[DFT (PBEsol)] ordered Mg0.2Cd0.8Te (I-4m2, no. 119), -3% (001) biaxial strain: cell volume per atom = 33.3 Å³ per atom
[r2SCAN+SOC] TaPd (P4/nmm, no. 129): cell volume per atom = 16.4 Å³ per atom
[N12] PdAu (Pmma, no. 51): cell volume per atom = 16.1 Å³ per atom
[mBEEF] Ba3GeS2O3 (R3m, no. 160): cell volume per atom = 24.6 Å³ per atom
[PET-OMat-S (machine-learned potential)] α-AgGaO2: cell volume per atom = 12.5 Å³ per atom; vs observed: AgGaO2 (Pna21): volume 13.59 Å³/atom (293 K, diffraction)
[r2SCAN meta-GGA] PbGeSeTe (R3m, no. 160): cell volume per atom = 29.2 Å³ per atom
[r2SCAN meta-GGA] Ta5Bi (Cmmm, no. 65): cell volume per atom = 18.9 Å³ per atom
[optB88-vdW] MgTe (F-43m, no. 216): cell volume per atom = 34.6 Å³ per atom; vs observed: MgTe (P63mc): volume 32.42 Å³/atom (diffraction)
[r2SCAN meta-GGA] Cs2SnCl5Br (I4mm, no. 107): cell volume per atom = 32.9 Å³ per atom
[MACE-MPA-0 (machine-learned potential)] ordered Ga2BiAs0.5Sb0.5 (P3m1, no. 156): cell volume per atom = 29.8 Å³ per atom
[HSE06 hybrid DFT] Ga4NP2As (R3m): cell volume per atom = 18.6 Å³ per atom
[optPBE-vdW] GaTeI (P-1, no. 2): cell volume per atom = 37.6 Å³ per atom
[DFT (PBEsol)] La2PdCuGe2 (P-6m2, no. 187): cell volume per atom = 21.9 Å³ per atom
[DFT (PBEsol)] Al3B2As5 (R3m, no. 160), -2.4% (10-10) biaxial strain: cell volume per atom = 18.4 Å³ per atom
[GFN1-xTB (tight binding)] PtNi2Si4 (R-3m, no. 166), external pressure of 3 GPa: cell volume per atom = 14.8 Å³ per atom
[DFT-LDA] RbBeP (P-6m2, no. 187): cell volume per atom = 21.0 Å³ per atom
[PET-OMAD-S (machine-learned potential)] TiTaW2 (F-43m): cell volume per atom = 16.1 Å³ per atom
[r2SCAN meta-GGA] MoRuIrO6 (P3m1, no. 156), +1% (0001) biaxial strain: cell volume per atom = 9.8 Å³ per atom
[HSE06 hybrid DFT] Fe3PdB2 (Fmm2, no. 42): cell volume per atom = 10.2 Å³ per atom
[DFT (PBEsol)] MgSiP2 (Pna21): cell volume per atom = 20.8 Å³ per atom; vs observed: MgSiP2 (I-42d): volume 20.65 Å³/atom (diffraction)
[DFT (PBEsol)] ZrHfZn4 (F-43m): cell volume per atom = 15.9 Å³ per atom
[r2SCAN+SOC] CaPt2Ge2 (I4/mmm, no. 139): cell volume per atom = 18.9 Å³ per atom
[GFN1-xTB (tight binding)] ordered Ga0.5Al0.5P (I-42d, no. 122), +1.5% (001) biaxial strain: cell volume per atom = 22.2 Å³ per atom
[DFT (PBEsol)] RuAl3 (Pm-3n, no. 223): cell volume per atom = 14.4 Å³ per atom
[BEEF-vdW] BaMg2Au2 (I4/mmm, no. 139): cell volume per atom = 26.5 Å³ per atom
[DFT-LDA] SnTi2S6 (C2/m, no. 12): cell volume per atom = 19.5 Å³ per atom
[HSE06 hybrid DFT] CaIr2C2 (Fddd, no. 70): cell volume per atom = 13.8 Å³ per atom
[DFT (PBEsol)] ordered Mg1.5Zn1.5Y2Mn (I4/mmm, no. 139): cell volume per atom = 20.8 Å³ per atom
[r2SCAN meta-GGA] TaNb2Cr2Mo (Cmmm, no. 65), -2.4% (010) biaxial strain: cell volume per atom = 15.0 Å³ per atom
[DFT (PBEsol)] HfZrCo2Cd (C2, no. 5): cell volume per atom = 16.2 Å³ per atom
[DFT (PBEsol)] Au, +1% [110] uniaxial strain: cell volume per atom = 17.0 Å³ per atom; vs observed: unstrained Au (Fm-3m): volume 16.88 Å³/atom (293 K, diffraction)
[DFT (PBEsol)] NaLaS2 (R-3m, no. 166): cell volume per atom = 24.8 Å³ per atom